formula; space group; experiment; method; remark; result
SrIrGe3; #107; -; r²SCAN; -; "Sr root mean square displacement (1D RMSD) at 0 K 0.042 Å; Ir root mean square displacement (1D RMSD) at 0 K 0.030 Å; Ge root mean square displacement (1D RMSD) at 0 K 0.043 Å"
Tl2TeS3; #62; volume = 27.41 Å³/atom (293 K, diffraction); r2SCAN+rVV10; -; atomic volume 27 Å³ per atom
CaY2Te4; #10; -; r2SCAN and r2SCAN+rVV10; -; total (electronic + ionic) dielectric constant 14
Pb3Zr2TiO9; #156; -; r²SCAN; signs depend on the cell's orientation; "ionic contribution to the electro-optic coefficient r33 -12.1 pm/V; ionic contribution to the electro-optic coefficient r51 -11.0 pm/V; ionic contribution to the electro-optic coefficient r22 6.86 pm/V; ionic contribution to the electro-optic coefficient r13 -4.84 pm/V"